| compound | space group | system | functional | remark | result | observed |
|---|---|---|---|---|---|---|
| monoclinic K2La2SiC3O12 | Pm | +0.75% biaxial strain in the (001) plane | PBEsol | - | total energy per atom referenced to zero strain 0.138 meV atom⁻¹; mean in-plane normal stress in the tension-positive convention 0.348 GPa | - |
| monoclinic HfNb2N3 | P2/m | - | WC | - | E_f -1.6 eV atom⁻¹ | - |
| bcc Mo | - | - | LDA | - | DOS within ~0.2 eV of EF 0.638 states/eV per atom; mean Fermi velocity ⟨vF⟩ 7.756 10⁵ m/s | - |
| orthorhombic Ru2Pt | Immm | - | SevenNet-l3i5 (machine-learned potential) | - | V/N 15 A^3/atom | - |
| InGaAl2O6 | Cm | +0.5% biaxial strain in the (001) plane | PBE | - | calculated Eg^dir 1.960 eV | - |
| SiGe | Pmma | +1.2% biaxial strain in the (100) plane | WC | without LO-TO splitting | highest optical phonon frequency at Γ 479 1/cm | Si0.5Ge0.5 (diamond-type random alloy, Fd-3m): highest zone-centre phonon = 490 cm⁻¹ (film, 300 K, Raman scattering) |
| trigonal ScBN2 | P3m1 | - | GW (G0W0 from PBE) | - | calculated Eg^dir 3.039 eV | - |
| Zr10AlGaPb6 | P-31m | - | r2SCAN | - | DOS within ~0.4 eV of EF 0.579 states/eV per atom | - |
| rhombohedral ordered Mg0.2Hg0.8O | R3m | - | r2SCAN | doubtful: it includes the strain energy of another functional's geometry | E_f -0.7 eV atom⁻¹ | - |
| orthorhombic TiVSi4 | Amm2 | +2.4% biaxial strain in the (010) plane | PBEsol | - | V/N 14 A^3/atom | - |
| hexagonal Ti3Co3Ge2Si | P-62m | +1% biaxial strain in the (0001) plane | LDA | doubtful: the average over energy may be far from the value at the Fermi level itself, and can even change the other way | DOS within ~0.2 eV of EF 0.928 states/eV per atom | - |
| orthorhombic BeCd2HgSe4 | Pmm2 | - | PBEsol | without LO-TO splitting | highest optical phonon frequency at Γ 472 1/cm | - |
| monoclinic ordered Ga0.5Al0.5As | Cm | +2% biaxial strain in the (001) plane | PBE0@PBE | - | calculated Eg^dir 1.956 eV | - |
| hexagonal ordered MnSe0.5Te0.5 | P-6m2 | -1% biaxial strain in the (11-20) plane | LDA | - | magnetic moment 0.0 μB per atom | - |
| trigonal ordered Zr0.5Ti0.5Te2 | P-3m1 | - | PBE+D3(BJ) | - | E_f -0.8 eV atom⁻¹ | - |
| monoclinic ordered Mg0.5Zn0.5O | Cm | - | PBEsol | - | ΔE relative to the Cm ordered structure (56% unlike pairs) 0.726 meV atom⁻¹ | - |
| cubic GeTiO3 | - | - | RPBE | - | V/N 12 A^3/atom | - |
| cubic ScPb2BiO6 | Fm-3m | - | r²SCAN+rVV10 | doubtful: it includes the strain energy of another functional's geometry | E_f -1.8 eV atom⁻¹ | - |
| orthorhombic ordered W0.5Mo0.5 | Cmmm | - | PBE | - | E_f 0.0 eV atom⁻¹ | - |
| cubic Laves phase SrRh2 | - | - | RPBE | - | V/N 20 A^3/atom | - |
| tetragonal PbSrZr2O6 | P4/mmm | - | PBEsol | - | V/N 14 A^3/atom | - |
| cubic HfO2 | - | - | PBE | - | E_f -3.5 eV atom⁻¹ | HfO2 (phase not stated): formation enthalpy = -1110 kJ/mol |
| rutile NiF2 | P42/mnm | +1.6% biaxial strain in the (001) plane, other dimensions held | r2SCAN | - | maximum atom-resolved spin moment 1.745 μB; total energy per atom referenced to zero strain 3.890 meV atom⁻¹; mean in-plane normal stress in the tension-positive convention 4.053 GPa | unstrained NiF2 (tetragonal, P42/mnm): ordered moment = 2 μB (for Ni, 23 K) |
| B4 MgSe | - | - | SevenNet-0 (machine-learned potential) | - | K0 47 GPa | MgSe (Fm-3m): bulk modulus = 62.8 GPa (powder, energy-dispersive X-ray diffraction under pressure) |